Calculated properties

According to GW (G₀W₀@PBE), α-CsCl (Pm-3m) has a calculated smallest direct gap of 7.891 eV. Experimentally, it has a band gap of 8.3 eV (CsCl type, mostly low-temperature values).
According to HSE06@PBE, trigonal MgBe2N2 (P-3m1) has a calculated smallest direct gap of 6.516 eV.
According to GW (G₀W₀@PBE), ZnO (under biaxial strain of +2% in the (0001) plane, other dimensions fixed) has a calculated smallest direct gap of 1.760 eV. Experiment gives unstrained ZnO (hexagonal, P63mc) a band gap of 3.3 eV.
At the GW (G₀W₀@PBE) level, α-AlH3 (under biaxial strain of +1.5% in the (0001) plane, other dimensions fixed) shows a calculated smallest direct gap of 4.594 eV. In experiments on unstrained AlH3 (R-3c), the optical gap is 3.72 eV (powder, UV-vis diffuse reflectance absorption edge).
According to PBEsol, In2GaP3 (I-4m2) has a calculated smallest direct gap of 0.764 eV.
According to PBE+D3, AlAs (at 4 gigapascals) has a calculated smallest direct gap of 2.311 eV. In experiments on AlAs (zincblende, F-43m) at ambient pressure, the smallest direct gap is 2.95 eV (300 K).
According to HSE06, trigonal CaMg2Sb2 (P-3m1) (biaxially strained by +1% in the (0001) plane) has a calculated smallest direct gap of 1.800 eV.
According to PBEsol, rhombohedral ScGaN2 (R-3m) has a calculated smallest direct gap of 1.218 eV.
At the PBE level, K2Te (Fm-3m) shows a calculated smallest direct gap of 2.240 eV.
According to HSE06@PBE, Tl3TaSe4 (I-43m) (on the lattice of Tl3TaS4) has a calculated smallest direct gap of 2.585 eV.
According to PBE+D3, Mg2SSe (P-4m2) has a calculated smallest direct gap of 2.884 eV.
At the HSEsol level, zinc-blende HfC (F-43m) (remark: doubtful: the step to a band edge, which was taken from another method's bands, may not hold here) shows a calculated smallest direct gap of 0.903 eV.
According to GW (G₀W₀@PBE), trigonal GaBP2 (P3m1) (at 3 gigapascals) has a calculated smallest direct gap of 1.852 eV.
According to HSE06@PBE, trigonal B2NP (P3m1) ([1-100] axis strained uniaxially by +0.8%) has a calculated smallest direct gap of 1.746 eV.
According to GW (G₀W₀@PBE), cubic LiZnP (F-43m) ([111] axis strained uniaxially by -0.75%) has a calculated smallest direct gap of 2.400 eV.
At the HSE06@PBE level, 2H-SiC (P63mc) (-1.5% biaxial strain in the (0001) plane) shows a calculated smallest direct gap of 5.293 eV. Experiment gives unstrained SiC (3C, F-43m) a smallest direct gap of 6.0 eV (298 K).
At the PBE level, tetragonal Ga2InN3 (I-4m2) shows a calculated smallest direct gap of 0.709 eV.
At the PBEsol0 level, Al2PSb (P-4m2) (+1% uniaxial strain along [100]) shows a calculated smallest direct gap of 1.840 eV.
According to r2SCAN0, tetragonal BeZnS2 (P-4m2) (ε = +1% along [100], all other strain components zero) has a calculated smallest direct gap of 5.100 eV.
At the HSE06@PBE level, cubic K2S (Fm-3m) (at 1.5 gigapascals) shows a calculated smallest direct gap of 3.865 eV.
According to GW (G₀W₀@PBE), antifluorite Li2S (Fm-3m) (-3% uniaxial strain along [111]) has a calculated smallest direct gap of 6.114 eV.
At the HSE06@PBE level, cubic HgF2 shows a calculated smallest direct gap of 2.970 eV.
At the r2SCAN level, ZnSe ([111] axis strained uniaxially by -2%) shows a calculated smallest direct gap of 1.807 eV. In experiments on unstrained ZnSe (zincblende, F-43m), the band gap is 2.67 eV.
At the GW (G₀W₀@PBEsol) level, strontiofluorite (SrF2) (biaxially strained by -0.75% in the (110) plane) shows a calculated smallest direct gap of 10.38 eV.
According to PBEsol, tetragonal B2AsSb (P-4m2) (biaxially strained by -2.25% in the (001) plane) has a calculated smallest direct gap of 0.919 eV.
At the PBE level, rhombohedral ScIn2GaN4 (R-3m) shows a calculated smallest direct gap of 1.290 eV.
At the r2SCAN+D3(BJ) level, cubic AlP shows a calculated smallest direct gap of 4.008 eV. As measured, AlP (F-43m) has a smallest direct gap of 3.6 eV (cubic, 4.2 K, at Γ point).
At the PBE level, wurtzite CuCl shows a calculated smallest direct gap of 0.540 eV. Experiment gives CuCl (zincblende, F-43m) a band gap of 3.43 eV (4.2 K, direct).
According to GW (G₀W₀@PBE), tetragonal Li2CN2 (I4/mmm) (remark: doubtful: the step to a band edge, which was taken from another method's bands, may not hold here) has a calculated smallest direct gap of 5.909 eV.
At the TPSS level, orthorhombic GaAlPSb (Pmm2) ([010] axis strained uniaxially by -2.4%) (remark: doubtful: the gap is so narrow that the bands may be crossed or inverted) shows a calculated smallest direct gap of 0.262 eV.
According to HSE06@PBE, CdTe (biaxially strained by +2.4% in the (001) plane) has a calculated smallest direct gap of 1.270 eV. Measurements on unstrained CdTe (sphalerite, F-43m) find a band gap of 1.5 eV (at Γ).
At the GW (G₀W₀@PBE) level, tetragonal Al2AsSb (P-4m2) (biaxially strained by -2% in the (001) plane) shows a calculated smallest direct gap of 1.411 eV.